DFT results

MACE-MPA-0 (machine-learned potential) run on V₂O₅ (vanadia) [I4/mmm] finished: average volume per atom = 16.0 Å^3/atom; vs measured: V2O5 (Pmmn): volume = 12.80 Å³/atom (292 K, diffraction)
mBJ run on CSi₂O₆ [C2] finished: electron band mass = 0.60 m_e
LDA run on Mg₂TiGeO₆ [R3], -0.5% uniaxial deformation along [0001] finished: average volume per atom = 9.7 Å^3/atom
r2SCAN+SOC run on Ta4AlC3 [P63/mmc] finished: density of states within about 0.4 eV of the Fermi energy = 0.294 states/eV per atom
GGA-PBEsol run on Zr₂TaC [P6₃/mmc] finished: density of states within about 0.2 eV of the Fermi energy = 0.915 states/eV per atom
PBEsol+D3(BJ) run on ordered Mg₀.₅Zn₀.₅Se [R3m] finished: computed minimum direct energy gap = 1.687 eV
PBEsol+SOC run on La3AlC [Pm-3m], +3% biaxial strain in the (001) plane, other dimensions held finished: density of states within about 0.2 eV of the Fermi energy = 0.779 states/eV per atom
LDA run on Nb₃MoCo₈ [P4̄m2] finished: net spin moment = 0.00 Bohr magnetons per atom
RPBE run on gallium(III) antimonide-I, -4.5% (111) biaxial strain finished: lowest Γ-point phonon frequency excluding acoustic modes (imaginary reported as negative) = 217.4 cm⁻¹
r²SCAN run on rocksalt titanium(IV) carbide finished: formation energy per atom = -1.04 eV per atom; vs measured: formation enthalpy = -44.1 kcal/mol, or -0.956 eV/atom (298 K, composition TiC0.996, corrected with newer TiO2 formation heat, combustion calorimetry)
AM05 run on ordered Hf₀.₇₅Ti₀.₂₅N [Pm3̄m] finished: density of states within about 0.2 eV of the Fermi energy = 0.384 states/eV per atom
PET-OMAD-S (machine-learned potential) run on MgGeN₂ (magnesium germanium nitride) [R3m] (remark: without LO-TO splitting) finished: highest Γ-point phonon frequency = 811 cm⁻¹